Computed values

PbMgFeH6 in F-43m by PBEsol => density 5.918 g/cm³, mean distance to the nearest neighbour 1.778 Å, lattice constant a 6.906 Å, mean distance from the Pb site to its 12 nearest neighbours 2.446 Å
cubic barium metatitanate by PW91 => volume 13 Å³ per atom [measured: volume = 12.86 Å³/atom (diffraction)]
Fe7CoPdNi5 in P4mm, -0.5% biaxial strain in the (001) plane by MACE-MPA-0 (machine-learned potential) => energy relative to the unstrained cell 0.383 meV/atom, mean in-plane stress, positive in tension -1.069 GPa
B2S2Te in I4_1md by PET-MAD-S 1.6 (machine-learned potential) => elastic constant C44 64.78 GPa, Poisson's ratio (Hill average) 0.154, longitudinal speed of sound in a polycrystal 6.175 km/s, transverse speed of sound in a polycrystal 3.947 km/s, elastic Debye temperature 502.1 K
Pd2Cu2InGa in P-6m2, on the lattice of Ni2Cu2InGa by PBE => density of states at the Fermi level 0.320 states/eV per atom
Bi5SbS9, sheet by HSE06@PBE => electron affinity 5.1 eV
ScInGaN3 in P3m1, -0.8% biaxial strain in the (10-10) plane by PBE (remark: doubtful) => hole mass (harmonic mean over directions) 0.683 m_e
Al4N3F3 in C2 by r2SCAN => computed band gap 3.8 eV